PET-OMAD-S (machine-learned potential) gives Sc$_{3}$Se [#63] a cell volume per atom of 20.5 A^3/atom.
r²SCAN predicts that YScGa$_{2}$N$_{4}$ [#99] has a cell volume per atom of 11.5 A^3/atom.
optPBE-vdW gives ordered Hf$_{0.5}$Ti$_{0.5}$Au [#99] (-2.25% biaxial strain in the (001) plane) a cell volume per atom of 18.2 A^3/atom.
r²SCAN predicts that La$_{4}$Se$_{3}$O$_{4}$ [#38] (-2.4% biaxial strain in the (010) plane) has a cell volume per atom of 20.5 A^3/atom. Experiment gives unstrained La4Se3O4 (Amm2) a volume of 21.02 Å³/atom (298 K, diffraction).
GAM predicts that MgZn$_{3}$Se$_{3}$Te [#38] (+1.5% biaxial strain in the (001) plane) has a cell volume per atom of 27.5 A^3/atom.
MACE-MPA-0 (machine-learned potential) predicts that RuPtAl2 [P4/mmm] has a cell volume per atom of 13.9 A^3/atom.
revTPSS gives Co$_{2}$NiAl [#123] a cell volume per atom of 11.0 A^3/atom.
HSEsol gives RhAl$_{7}$ [#123] a cell volume per atom of 15.0 A^3/atom.
MACE-MPA-0 (machine-learned potential) gives LuHfNO$_{2}$ [#24] a cell volume per atom of 12.9 A^3/atom.
r²SCAN+D3(BJ)-ATM gives LiAg$_{3}$TiSe$_{4}$ [#215] a cell volume per atom of 25.0 A^3/atom.
HSE predicts that NaAgH$_{3}$ [#139] has a cell volume per atom of 10.8 A^3/atom.
r²SCAN gives RbYTe$_{2}$ [#160] a cell volume per atom of 37.8 A^3/atom.
r²SCAN gives ZnPt$_{2}$In [#25] a cell volume per atom of 16.0 A^3/atom.
r²SCAN gives Cd3SeTe2 [Pmm2] a cell volume per atom of 33.0 A^3/atom.
HSE gives Cr$_{2}$TiNbHf$_{2}$N$_{6}$ [#5] a cell volume per atom of 10.5 A^3/atom.
GGA-PBEsol gives MgPb4Te2S2Se [C2/m] a cell volume per atom of 27.6 A^3/atom.